Computed values

| Compound | Space group | Case | Method | Remark | Result | expt. |
|---|---|---|---|---|---|---|
| GeBiSbTe4 | I-4m2 | - | LDA | - | volume 32 A^3/atom | - |
| AlInSb2 | P-4m2 | +1.5% uniaxial strain along [001] | LDA | without LO-TO splitting | ω_max(Γ) 313 cm⁻¹ | - |
| AgPdSn | I4/mmm | - | PBEsol | - | incompressibility 120 GPa | - |
| TaNbO5 | P2/m | -1.5% biaxial strain in the (100) plane | PBEsol | doubtful | harmonic mean of the directional hole effective masses 4.667 m_e | - |
| BiSbSe3 | Cc | - | r2SCAN | doubtful: it relaxed to a cell whose proportions differ from the given one's by over 8% | effective mass of electrons 0.43 m_e | - |
| In5Ga3Se5S3 | Pm | +2% biaxial strain in the (001) plane | r2SCAN+D3(BJ) | - | lattice parameter along the a axis 6.845 Å; cell length b 3.926 Å; unit-cell edge length c 16.18 Å; mass per unit volume 4.866 g/cm³; mean nearest-neighbour (NN) spacing 2.509 Å; shortest Ga–neighbor distance in the first coordination shell 2.363 Å | - |
| Ge2VBiS5 | P3m1 | at 6 GPa | LDA | - | magnetic moment 0.2 μB/atom | - |
| ordered Hf0.75Zr0.25O2 | Pmm2 | - | PBEsol | doubtful | harmonic mean of the directional hole effective masses 1.328 m_e | - |
| δ-tungsten mononitride | - | - | r2SCAN | - | volume 10 A^3/atom | volume 10.23 Å³/atom (diffraction) |
| YInAlN3 | P4mm | under 12 GPa | HSE03 | doubtful: the step to a band edge, which was taken from another method's bands, may not hold here | calculated bandgap energy 0.5 eV | - |
| ScGa2AlS6 | R3 | - | WC | - | effective mass of electrons 0.37 m_e | - |
| PtSTe | P3m1 | under 1.5 GPa | vdW-DF-cx | - | calculated bandgap energy 0.0 eV | - |
| hcp scandium | P63/mmc | (10-10)-plane biaxial strain: +0.75% | r2SCAN | - | unit-cell edge length c 5.230 Å; mass per unit volume 2.968 g/cm³; mean nearest-neighbour (NN) spacing 3.245 Å; shortest Sc–neighbor distance in the first coordination shell 3.245 Å; d_max from Sc to its first coordination shell 3.354 Å; strain along the (10-10) plane normal -0.539 % | unstrained Sc (hcp, P63/mmc): a = 3.3, c = 5.23 Å; unstrained Sc (hexagonal close packed, P63/mmc): density 2.989 g/cm³ (298 K) |
| Be2Mn | P63/mmc | - | PBE | - | DOS within ~0.4 eV of EF 0.665 states/eV per atom | - |
| Cd2BiCl | R3m | - | PW91 | - | DOS within ~0.2 eV of EF 0.213 states/eV per atom; average Fermi velocity 3.889 10⁵ m/s | - |
| ordered Cd0.5Zn0.5In2O4 | F-43m | under 20 GPa | WC | doubtful | harmonic mean of the directional hole effective masses 1.627 m_e | - |